DFT results

Compound & Symmetry & System & Method & Remark & Calculated minimum vertical band gap [eV] & observed \\
\hline
(11-20) CuPt-ordered InGaSb$_{2}$ surface & - & 8.9 Å slab & PBE & - & 0.981 & bulk Ga0.5In0.5Sb (alloy, F-43m): band gap 0.43 eV \\
bismuth arsenide (BiAs) & R3m, No. 160 & (11-20)-oriented surface, 16.7 Å slab & HSE06 & - & 0.691 & - \\
(11-20) Rb$_{4}$PtPdC$_{4}$ surface & P-3m1, No. 164 & 5.3 Å slab & revPBE & doubtful & 1.511 & - \\
(11-20) CdMgSSe surface & P3m1, No. 156 & 4.2 Å slab & HSE06@PBE & - & 3.709 & - \\
monoclinic GeBiSbTe4 & P2_1/m, no. 11 & - & HSE06@PBE & - & 0.669 & GeBiSbTe4 (trigonal, R-3m): band gap 0.2 eV \\
sodium zinc fluoride (NaZnF$_{3}$) & Pnma, No. 62 & - & PBEsol & - & 3.740 & - \\
(110) 3C-silicon carbide surface & - & H-terminated 15.5 Å slab & PBE & - & 1.696 & bulk SiC (cubic, F-43m): smallest direct gap 6.0 eV (300 K) \\
alpha-germanium monosulfide & - & 2D slab, 2-layer & HSE06 & - & 2.168 & bulk GeS (Pnma): smallest direct gap 1.59 eV (single crystal, 295 K, photoreflectance) \\
antimony triselenide (Sb$_{2}$Se$_{3}$) & Pnma, No. 62 & 2D slab, 4-layer & HSE06@PBE & - & 1.286 & bulk Sb2Se3 (Pnma): smallest direct gap 1.22 eV \\
aluminum antimonide (AlSb) & F-43m, No. 216 & (110)-oriented surface, 4.4 Å slab & HSE06@PBE & - & 2.242 & bulk AlSb (F-43m): smallest direct gap 2.2 eV (Gamma-point gap) \\
Cu$_{2}$InScO$_{4}$ & P-3m1, No. 164 & - & HSE06 & - & 3.100 & - \\
(110) sphalerite-type cadmium telluride surface & - & 4.7 Å slab & PBE0@PBE & - & 3.356 & bulk CdTe (zincblende, F-43m): band gap 1.4 eV \\
(001) orthorhombic lead(II) fluoride surface & - & 11.7 Å slab & HSE06@PBE & - & 5.878 & bulk PbF2 (CaF2 type, Fm-3m): band gap 5.0 eV (approximate) \\
C2Si & P3m1 & (11-20) surface, 4.4 Å film & r²SCAN & doubtful: the gap is so narrow that the bands may be crossed or inverted & 0.065 & - \\
BiSb$_{3}$Te$_{6}$ & Cm, No. 8 & - & r2SCAN+D4 & doubtful: the gap is so narrow that the bands may be crossed or inverted & 0.128 & BiSb3Te6 (alloy, R-3m): band gap 0.17 eV (FTIR absorption edge) \\
(100) Al$_{3}$P$_{2}$As surface & Pmn2$_{1}$, No. 31 & 9.9 Å slab & LDA & - & 1.121 & - \\